Q: What does r2SCAN+D3 give for cubic zinc sulfide?
A: The bulk modulus is 82 GPa.
Measurements on it find a bulk modulus of 76.6 GPa (β).

Task: estimate the HSE06+D3 result for perovskite barium stannate.
Answer: bulk modulus 170 GPa
Measurements on BaSnO3 (Pm-3m) find a bulk modulus of 146 GPa (cubic, ceramic).

Task: estimate the PBE result for epsilon-iron monosilicide.
Answer: bulk modulus 218 GPa
Experimentally, it has a bulk modulus of 172 GPa (B20, powder, X-ray diffraction in multianvil apparatus).

Task: estimate the HSE06 result for CaWO4 (I41/a).
Answer: bulk modulus 77 GPa
Measurements on it find a bulk modulus of 78 GPa.

Task: estimate the optB88-vdW result for α-chromia.
Answer: bulk modulus 215 GPa
Experiment gives it a bulk modulus of 231 GPa (eskolaite, corundum type, 300 K).

Q: What does revTPSS give for potassium tetracyanomercurate (Fd-3m)?
A: The bulk modulus is 14 GPa.

Q: What does r2SCANh give for terbium phosphate (I4₁/amd)?
A: The bulk modulus is 157 GPa.

Task: estimate the r2SCAN+U, Reuss's bound at 300 K result for orthoferrosilite (ferrous metasilicate).
Answer: bulk modulus 81 GPa
Experimentally, it has a bulk modulus of 101 GPa (ferrosilite (orthopyroxene)).

Q: What does B3LYP give for monazite cerium phosphate?
A: The bulk modulus is 109 GPa.
Measurements on CePO4 (P21/c) find a bulk modulus of 121 GPa (polycrystal).

Q: What does B3LYP give for CsCl-type CsI (Pm-3m)?
A: The bulk modulus is 9 GPa.
Experimentally, it has a bulk modulus of 11.9 GPa (B2 (CsCl-type)).

Task: estimate the PBE result for NaCl-type potassium bromide.
Answer: bulk modulus 14 GPa
Experiment gives it a bulk modulus of 15.4 GPa (298 K, compressibility).

Task: estimate the PBE+U result for hexagonal chromium monohydride.
Answer: bulk modulus 73 GPa
Experiment gives it a bulk modulus of 248 GPa (298 K, DAC XRD compression).

Task: estimate the PBE+D3, Reuss's bound, as under hydrostatic pressure result for orthorhombic indium vanadate.
Answer: bulk modulus 73 GPa
Measurements on InVO4 (Cmcm) find a bulk modulus of 69 GPa (CrVO4-type).

Task: estimate the SCAN result for Mo2N (I41/amd).
Answer: bulk modulus 328 GPa
Measurements on Mo2N (phase not stated) find a bulk modulus of 301 GPa.

Task: estimate the vdW-DF2, Reuss's bound, as under hydrostatic pressure result for triclinic copper tungstate.
Answer: bulk modulus 60 GPa
Measurements on it find a bulk modulus of 139 GPa (triclinic cuproscheelite, high-pressure powder x-ray diffraction).

Task: estimate the optB86b-vdW, Reuss's bound, as under hydrostatic pressure result for tetragonal germanium dioxide.
Answer: bulk modulus 215 GPa
In experiments on GeO2 (P42/mnm), the bulk modulus is 257.6 GPa (rutile structure, 298 K, adiabatic).

Q: What does vdW-DF-cx give for the bismuth titanium oxide Bi₁₂TiO₂₀ (I23)?
A: The bulk modulus is 63 GPa.

Task: estimate the revPBE result for scheelite-type zirconium germanate.
Answer: bulk modulus 189 GPa
When it is measured, the bulk modulus is 238 GPa.

Q: What does vdW-DF3-opt2 give for antifluorite Mg2Sn (Fm-3m)?
A: The bulk modulus is 42 GPa.
As measured, it has a bulk modulus of 41.3 GPa (single crystal, from measured single-crystal elastic constants).

Q: What does rVV10 give for marcasite-type iron diselenide?
A: The bulk modulus is 110 GPa.
Experimentally, it has a bulk modulus of 114.1 GPa (marcasite type (ferroselite), single crystal, 298 K, third-order Birch-Murnaghan fit, pressure derivative fixed at 4.6, X-ray diffraction under pressure).

Q: What does r2SCAN give for alpha-titanium silicon carbide?
A: The bulk modulus is 194 GPa.
In experiments on it, the bulk modulus is 187 GPa (polycrystal).

Task: estimate the vdW-DF2 result for chalcopyrite copper indium telluride.
Answer: bulk modulus 33 GPa
When CuInTe2 (I-42d) is measured, the bulk modulus is 36 GPa (chalcopyrite).

Q: What does AFQMC, under hydrostatic pressure give for Mg₇Si₄O₁₄(OH)₂ (C2) (on the r2SCAN structure) (remark: in a supercell of 29 atoms, carried to the infinite crystal by the RPA)?
A: The bulk modulus is 135 GPa.
When Mg1.75SiH0.5O4 (alloy, hydrous wadsleyite, Imma) is measured, the bulk modulus is 153 GPa (single crystal, isothermal, K' fixed at 4, high-pressure X-ray diffraction).

Task: estimate the B3LYP result for goslarite (ZnSO₄·7H₂O).
Answer: bulk modulus 24 GPa

Task: estimate the rVV10 result for gold.
Answer: bulk modulus 133 GPa
When Au (Fm-3m) is measured, the bulk modulus is 166 GPa (298 K).

Task: estimate the HSE06+D3 result for skutterudite rhodium triantimonide.
Answer: bulk modulus 116 GPa
Measurements on it find a bulk modulus of 95 GPa (skutterudite).

Task: estimate the revTPSS result for beta-magnesium silicide.
Answer: bulk modulus 56 GPa
When Mg2Si (Fm-3m) is measured, the bulk modulus is 55 GPa.

Q: What does PBE+U give for MgFe2O4 (Imma)?
A: The bulk modulus is 162 GPa.
When MgFe2O4 (spinel, Fd-3m) is measured, the bulk modulus is 170.5 GPa (300 K, powder XRD equation of state).

Task: estimate the RPA result for rock-salt NaBr (Fm-3m) (on the r2SCAN+rVV10 structure) (remark: on PBEsol's orbitals, and not r²SCAN's).
Answer: bulk modulus 22 GPa
Measurements on it find a bulk modulus of 20.7 GPa (adiabatic).

Task: estimate the BEEF-vdW result for skutterudite cobalt triphosphide.
Answer: bulk modulus 140 GPa
Measurements on it find a bulk modulus of 152 GPa (skutterudite).

Task: estimate the optB86b-vdW, Reuss's bound, as under hydrostatic pressure result for smithsonite (zinc carbonate).
Answer: bulk modulus 122 GPa
As measured, it has a bulk modulus of 124 GPa.

Q: What does SCAN give for spinel zinc gallate?
A: The bulk modulus is 202 GPa.
In experiments on it, the bulk modulus is 233 GPa (spinel).